DFT results

- hexagonal NiSe$_{2}$ [P6$_{3}$mc]: r2SCAN+D3(BJ) elastic modulus C$_{33}$ 57.92 GPa, elastic modulus C$_{44}$ 7.76 GPa, Hill-averaged Poisson ratio 0.333
- rhombohedral Pt$_{3}$Mo [R-3m]: MACE-MPA-0 (machine-learned potential) G$_{VRH}$ 78.90 GPa, Hill-averaged Young's modulus 214.8 GPa, elastic modulus C$_{11}$ 370.3 GPa, elastic modulus C$_{12}$ 220.9 GPa, elastic modulus C$_{13}$ 168.4 GPa, elastic modulus C$_{33}$ 471.1 GPa
- orthorhombic Hf$_{3}$SiO [Cmcm], at a pressure of 4.5 GPa: r2SCAN meta-GGA maximum first-shell bond length around silicon 2.768 angstrom, volume change -2.401 %
- monoclinic SnSrCs$_{2}$GeS$_{4}$ [Cm]: mBJ effective mass of electrons 0.61 m0
- tetragonal Ag$_{6}$TaMg [P4/mmm]: r2SCAN meta-GGA volume per atom 18 Å³ per atom
- cubic InCaF$_{6}$ [Fm-3m]: r2SCAN meta-GGA volume per atom 20 Å³ per atom
- BNH5I [Cmc21]: rev-vdW-DF2 volume per atom 12 Å³ per atom
- rhombohedral Zn$_{6}$BeTe$_{7}$ [R3]: r2SCAN-L volume per atom 28 Å³ per atom
- K2NiF4-type SnSr$_{2}$O$_{4}$ [I4/mmm], at a pressure of 1.5 GPa: vdW-DF-cx m$_{h}$* (harmonic average over directions) 1.335 m0
- hexagonal AlCuLa [P-6m2]: SevenNet-0 (machine-learned potential) G$_{VRH}$ 12.33 GPa, Hill-averaged Young's modulus 34.39 GPa, elastic modulus C$_{11}$ 90.31 GPa, elastic modulus C$_{12}$ 65.12 GPa, elastic modulus C$_{13}$ 50.67 GPa, elastic modulus C$_{33}$ 46.82 GPa
- rhombohedral AlCdSbSe [R3m]: PET-OMat-S (machine-learned potential) bulk modulus K 45 GPa
- orthorhombic Sc$_{3}$S$_{4}$ [Cmmm]: PET-MAD-S 1.6 (machine-learned potential) G$_{VRH}$ 54.40 GPa, Hill-averaged Young's modulus 130.7 GPa, Hill-averaged Poisson ratio 0.202, polycrystalline longitudinal sound velocity 6.844 km s⁻¹, v$_{t}$ (polycrystal) 4.184 km s⁻¹, θ$_{D}$^el 506.0 K
- ZrS2O8 [C2/m]: rev-vdW-DF2 volume per atom 13 Å³ per atom; vs measured: ZrS2O8 (Pnma): volume 11.60 Å³/atom (diffraction)
- tetragonal AgLuSe$_{2}$ [P-42$_{1}$m]: PET-OMat-S+D3(BJ) (machine-learned potential) elastic modulus C$_{44}$ 34.49 GPa, Hill-averaged Poisson ratio 0.279, polycrystalline longitudinal sound velocity 3.539 km s⁻¹, v$_{t}$ (polycrystal) 1.959 km s⁻¹, θ$_{D}$^el 230.2 K
- rhombohedral ZrNiO$_{3}$ [R-3]: r2SCAN meta-GGA largest atomic spin magnetic moment 1.687 Bohr magnetons
- tetragonal Al$_{2}$WZr$_{2}$ [P4/mbm]: PET-MAD-S 1.6 (machine-learned potential) (remark: without LO-TO splitting) ω$_{max}$(Γ) 443 1/cm
- cubic BiTi [P2$_{1}$3]: HSE12 bulk modulus K 104 GPa
- Sc3S [Cmcm], +3% uniaxial strain along [010], other dimensions held: r2SCAN-L computed E$_{g}$ 0.0 eV
- NbOBrI2 [C2/m], +1% biaxial strain in the (010) plane, other dimensions held: r2SCAN+D3(BJ) average distance from each atom to its closest neighbor 2.377 angstrom, shortest bond length from Nb to its first coordination sphere 1.929 angstrom, maximum first-shell bond length around niobium 1.929 angstrom
- Cd3Zn5Te8 [R3m], at 3 GPa: bond-order (force field) volume per atom 28 Å³ per atom
- monoclinic Al$_{6}$Ga$_{2}$N$_{6}$AsP [Cm], uniaxially strained by +1% along [100]: HSE06 hybrid DFT computed E$_{g}$ 0.4 eV
- HfRhP [Pnma]: r2SCAN meta-GGA calculated density 11.57 g/cm³, average distance from each atom to its closest neighbor 2.502 angstrom, lattice parameter a 6.452 angstrom, cell length b 3.768 angstrom, c lattice constant 7.377 angstrom, average of the 15 shortest interatomic distances from the Hf site 2.969 angstrom
- monoclinic In$_{4}$Al$_{2}$Ba$_{3}$ [C2/m]: HSE06 hybrid DFT volume per atom 32 Å³ per atom
- TcPt3O6 [Cmmm], +3% biaxial strain in the (010) plane: r2SCAN meta-GGA computed E$_{g}$ 0.0 eV
- Sr2CoSbO6 [I4/m]: DFT (PBEsol) (remark: not the ground state) ΔH$_{f}$ -2.0 eV per atom
- K2Au2TiTe4 [C222]: r2SCAN meta-GGA ΔH$_{f}$ -0.7 eV per atom
- orthorhombic InAu$_{6}$Sb [Pmm2], +3% strain along the [100] axis, no transverse cell relaxation: DFT (PBEsol) E(ε) − E(0) 7.482 meV/atom, uniaxial stress σ (positive in tension) 4.298 GPa
- rhombohedral CdUO$_{4}$: mBEEF volume per atom 13 Å³ per atom; vs measured: CdUO4 (Cmmm): volume 14.09 Å³/atom (diffraction)
- MgMnGe [P4/nmm]: DFT (PBEsol) DOS near E$_{F}$ (about ±0.2 eV) 0.552 states/eV per atom, electron spin polarization in an energy window around E$_{F}$ -16.42 %, largest atomic spin magnetic moment 1.961 Bohr magnetons; vs measured: ordered moment 2.9 μB (powder, for Mn, 2 K, neutron diffraction)
- Co3AgCu4 [Cm], +3.38% shear strain between [100] and [010]: r2SCAN meta-GGA average distance from each atom to its closest neighbor 2.447 angstrom, shortest bond length from Co to its first coordination sphere 2.349 angstrom, maximum first-shell bond length around cobalt 2.789 angstrom
- monoclinic RbAsCl$_{4}$ [C2]: HSE06 hybrid DFT computed minimum direct band gap 4.184 eV
- tetragonal RhCoHf$_{2}$ [P4/mmm]: DFT (PBEsol) min. optical phonon freq. at Γ (imag. as negative) 78.37 1/cm